DFT results

## SrMg2Li6 in Immm
MACE-MPA-0 (machine-learned potential) results
lowest ω_opt(Γ) (< 0 if imaginary): -131.2 cm⁻¹

## Ag2 Ge2 Sm1 in I4/mmm, tetragonal
r²SCAN-L results
electronic DOS in a window of about ±0.2 eV centered on the Fermi energy: 1.241 states/eV per atom
spin polarisation in the vicinity of the Fermi level: 77.94 %
largest local magnetic moment (spin contribution): 5.374 μ_B

## HP1-SiS2 in P21/c, monoclinic
r²SCAN+D3(BJ) results
V/N: 22.7 Å³/atom
experiment: SiS2 (I-42d): volume 21.34 Å³/atom (diffraction)

## Ba2GaBi2 in Cmc21
EV93 results
electronic DOS in a window of about ±0.2 eV centered on the Fermi energy: 0.347 states/eV per atom

## Ag1 Cu2 Pt1 in Pmm2, orthorhombic
r²SCAN+rVV10 results
computed energy gap: 0.00 eV

## Ta6C3N in R3
PET-MAD-S 1.6 (machine-learned potential) results
formation energy from the elements: -0.81 eV per atom

## Hg2 Mg3 S4 Se2 Zn1 in P1, triclinic
r²SCAN results
harmonic average of the effective mass of holes over crystal directions: 0.516 m_e

## Li6 O6 U1 in R-3m, rhombohedral, +2% biaxial strain in the (0001) plane
PBEsol results
remark: doubtful
harmonic average of the effective mass of holes over crystal directions: 2.431 m_e

## S4 Sn1 V1 in P-3m1, trigonal
HISS results
net magnetic moment μ: 0.17 μ_B/atom

## S2 Sn1 in R-3m, rhombohedral, -2.4% uniaxial strain along [1-100]
HSE06+D3 results
V/N: 23.4 Å³/atom

## Cd5 S5 Se1 Sn1 in P3m1, trigonal
MACE-MPA-0 (machine-learned potential) results
compression modulus: 66 GPa

## Al2 C2 N1 Nb5 in R-3m, rhombohedral
PET-OMat-S (machine-learned potential) results
lowest ω_opt(Γ) (< 0 if imaginary): 72.45 cm⁻¹

## Al3 Fe2 Mn1 in P4/mmm, tetragonal
PBEsol results
stiffness matrix element C13: 138.3 GPa
stiffness matrix element C33: 250.3 GPa
stiffness matrix element C44: 143.9 GPa
largest local magnetic moment (spin contribution): 2.134 μ_B
E_MCA (positive: easy axis, negative: easy plane): 0.066 meV per atom
magnetocrystalline anisotropy energy density (positive for an easy axis): 0.890 MJ/m³

## H4 K2 Ni1 in I4/mmm, tetragonal, +2.25% shear strain between [001] and [100]
r²SCAN results
computed energy gap: 1.69 eV

## Au1 Ni2 Pd9 in P4/mmm, tetragonal, at 3 GPa
LDA results
electronic DOS in a window of about ±0.4 eV centered on the Fermi energy: 1.522 states/eV per atom
spin polarisation in the vicinity of the Fermi level: -28.14 %
largest local magnetic moment (spin contribution): 0.788 μ_B

## Ba1 La2 O2 in I4/mmm, tetragonal
optPBE-vdW results
formation energy from the elements: -2.38 eV per atom